GeBi2SeTe3, sheet, parallel-stacked bilayer, Se on top of Bi by rVV10 -> bilayer binding energy 0.354 J/m^2
AgTaO3 (R-3c) by PBEsol -> CBM effective mass 0.46 m₀
PtSe2, sheet, bilayer, 180° twist, Se above subsurface Se by PBE+D3(BJ) -> unit-cell edge length a 3.716 Å, mean distance to the closest neighbouring atom 2.518 Å, z_max − z_min of the atomic positions 7.944 Å, distance between the centres of the two layers 5.302 Å
CuNiMnIn (P4/mmm), SL with (m, n) = (2, 2) by PBEsol -> calculated E_gap 0.00 eV
MgSn2I3Br3 (P-31m), SL with (m, n) = (2, 2) by PBEsol+D3(BJ) -> directionally averaged hole effective mass (harmonic mean) 0.547 m₀
WSTe, sheet, bilayer, 180° twist, S on top of Te by PET-OMat-S+D3(BJ) (machine-learned potential) -> bilayer binding energy 0.410 J/m^2
TaSe2, sheet, bilayer, one layer rotated by 180°, Se directly above Se by LDA -> N(E) within ~0.2 eV of E_F 0.817 states/eV per atom
NbTe4 (P4/mcc) by PBE -> unit-cell edge length a 6.623 Å, lattice constant c 6.927 Å, crystal density 6.594 g cm⁻³, mean distance to the closest neighbouring atom 2.902 Å, average nearest-neighbor distance around Nb (CN = 8) 2.902 Å [measured: a = 6.502, c = 6.836 Å (295 K, powder XRD)]
Ce2TeI2, sheet by PBE+D3(BJ) -> work function 3.79 eV
Sn2Ge2Se2TeS (Pm), SL with (m, n) = (2, 2) by HSE06@PBE -> calculated E_gap 0.76 eV
ZnHgS2 (P3m1) by Stillinger-Weber (force field) -> K_0 87 GPa
TiMoSe4 (P-6m2) by PBE+D3(BJ) -> formation enthalpy -0.82 eV/atom